When Fe (Fm-3m) is measured, the volume is 11.58 Å³/atom (diffraction).
Q: What does GGA-PBE give for Fe (Fm$\bar{3}$m, #225) (remark: doubtful)?
A: The average volume per atom is 10.7 Å^3/atom.

Q: What does PET-OMAD-S (machine-learned potential) give for Sb$_{3}$In$_{2}$ (P$\bar{3}$m1, #164) (remark: doubtful: it relaxed to a cell whose proportions differ from the given one's by over 8%)?
A: The average volume per atom is 28.7 Å^3/atom.

Q: What does PBE+D3(BJ) give for SnGeBi$_{4}$Te$_{8}$ (Cm, #8)?
A: The average volume per atom is 32.3 Å^3/atom.

Task: estimate the MACE-MPA-0 (machine-learned potential) result for Y2GeSiO7 (Cm).
Answer: average volume per atom 14.0 Å^3/atom

Q: What does PBE+D3(BJ) give for P$_{2}$SeS$_{2}$ (Cm, #8)?
A: The average volume per atom is 19.4 Å^3/atom.

In experiments on K2O (Fm-3m), the volume is 22.22 Å³/atom (diffraction).
Task: estimate the r2SCAN+D3(BJ)-ATM result for antifluorite K2O (Fm-3m).
Answer: average volume per atom 21.1 Å^3/atom

Experimentally, Co (P63/mmc) has a volume of 11.08 Å³/atom (diffraction).
Q: What does GGA-PBE give for α-Co?
A: The average volume per atom is 10.8 Å^3/atom.

Task: estimate the GGA-PBE result for CdMnTe$_{2}$ (Pmn2$_{1}$, #31) (remark: not the ground state).
Answer: average volume per atom 33.8 Å^3/atom

Task: estimate the GFN1-xTB (tight binding) result for wurtzite Si$_{0.5}$Ge$_{0.5}$.
Answer: average volume per atom 23.2 Å^3/atom

Q: What does PBE+D3 give for BiSbTe3 (R3m)?
A: The average volume per atom is 33.4 Å^3/atom.

In experiments on Zr2Ni (I4/mcm), the volume is 18.32 Å³/atom (diffraction).
Q: What does EAM (force field) give for Zr$_{2}$Ni (I4/mcm, #140)?
A: The average volume per atom is 17.8 Å^3/atom.

Task: estimate the GGA-PBEsol result for Al2PSb (P3m1).
Answer: average volume per atom 24.5 Å^3/atom